Simulation summary

Task: estimate the PBEsol result for InMg2SrGe (I4mm).
Answer: volume 25 Å³ per atom

Task: estimate the MACE-MPA-0 (machine-learned potential) result for Al6Ir5 (Immm).
Answer: volume 14 Å³ per atom

Q: What does OFR2 give for Al3GaN2P2 (P3m1) (-0.75% biaxial strain in the (11-20) plane)?
A: The volume is 15 Å³ per atom.

Q: What does LDA give for monoclinic benzene (C6H6) (P21/c) (at 1 GPa)?
A: The volume is 8 Å³ per atom.
Experiment gives C6H6 (P21/c) at ambient pressure a volume of 8.31 Å³/atom (120 K, diffraction).

Task: estimate the HSE06 result for BaRu2SiP (I4mm) (-3% uniaxial strain along [001]).
Answer: volume 19 Å³ per atom

Task: estimate the SevenNet-l3i5 (machine-learned potential) result for AlNiLa (C2/m).
Answer: volume 21 Å³ per atom

Task: estimate the r2SCAN+D3(BJ) result for C4H5N3O2 (P1) (-1% uniaxial strain along [010]).
Answer: volume 9 Å³ per atom
In experiments on unstrained C4H5N3O2 (P1), the volume is 9.69 Å³/atom (105 K, diffraction).

Q: What does PBEsol give for GaCu2Hf2SiAs2 (P-4m2)?
A: The volume is 16 Å³ per atom.

Task: estimate the r2SCAN result for Ba2TcO4 (I4/mmm).
Answer: volume 15 Å³ per atom

Task: estimate the rev-vdW-DF2 result for P8SeS5 (C2/m).
Answer: volume 19 Å³ per atom

Q: What does PBEsol give for V3Fe2Pt (P3m1)?
A: The volume is 13 Å³ per atom.

Q: What does r2SCAN+D3(BJ) give for C2HgN2Se2 (P2_1/c)?
A: The volume is 21 Å³ per atom.